compound; symmetry; case; theory; remark; result; experiment
Pd5AgTe; P4/mmm, No. 123; -; r2SCAN+rVV10; -; density of states within about 0.2 eV of the Fermi level 0.442 states/eV per atom; -
ScRhNiCu; F-43m, No. 216; -; HISS; -; lowest optical phonon at the zone centre (negative if imaginary) 158.9 cm⁻¹; -
cubic perovskite rubidium tantalate; -; -; DFT-LDA; -; volume 12.7 Å³/atom; RbTaO3 (C2/m): volume 16.53 Å³/atom (diffraction)
AsSeBr; P2_1/m, No. 11; -; rVV10; -; formation energy -0.42 eV/atom; -
RbSnSe2F; P21/m; -; HSE06 hybrid DFT; -; calculated smallest direct gap 1.827 eV; -
CsCl-type NiMn; -; [110] axis strained uniaxially by +1.6%; HSE06 hybrid DFT; -; magnetic moment 2.50 μB/atom; -
ScSbO4; Cmmm, No. 65; -; AK13; -; "mean electronic relative permittivity 4.024; long-wavelength refractive index (mean over directions) 2.006"; -
2H-niobium disulfide; -; +1.2% (0001) biaxial strain; r2SCAN+D3(BJ); -; "density of states within about 0.2 eV of the Fermi level 0.939 states/eV per atom; energy relative to the unstrained cell 4.587 meV/atom; mean in-plane stress, positive in tension 2.921 GPa"; -
TiAsPS6; R3; -; evGW0@PBEsol; -; calculated band gap 2.91 eV; -
CsK2RbAu2P2; Pm; +2% biaxial strain in the (001) plane; HSE06 hybrid DFT; -; "lattice constant a 6.453 Å; lattice constant b 6.624 Å; lattice constant c 6.301 Å; density 4.877 g/cm³; mean distance to the nearest neighbour 2.916 Å; shortest distance from Rb to its first shell of neighbours 3.471 Å"; -
Mn3Sn2Al; Cmmm, No. 65; -; PBEsol+DMFT; not the ground state; "largest lasting moment of a d shell in the paramagnet 3.315 μB; largest instantaneous moment of a d shell 3.499 μB"; -
In2Ga2S3Se; P3m1; at 1.5 GPa; HSE06+D3; -; calculated smallest direct gap 1.882 eV; -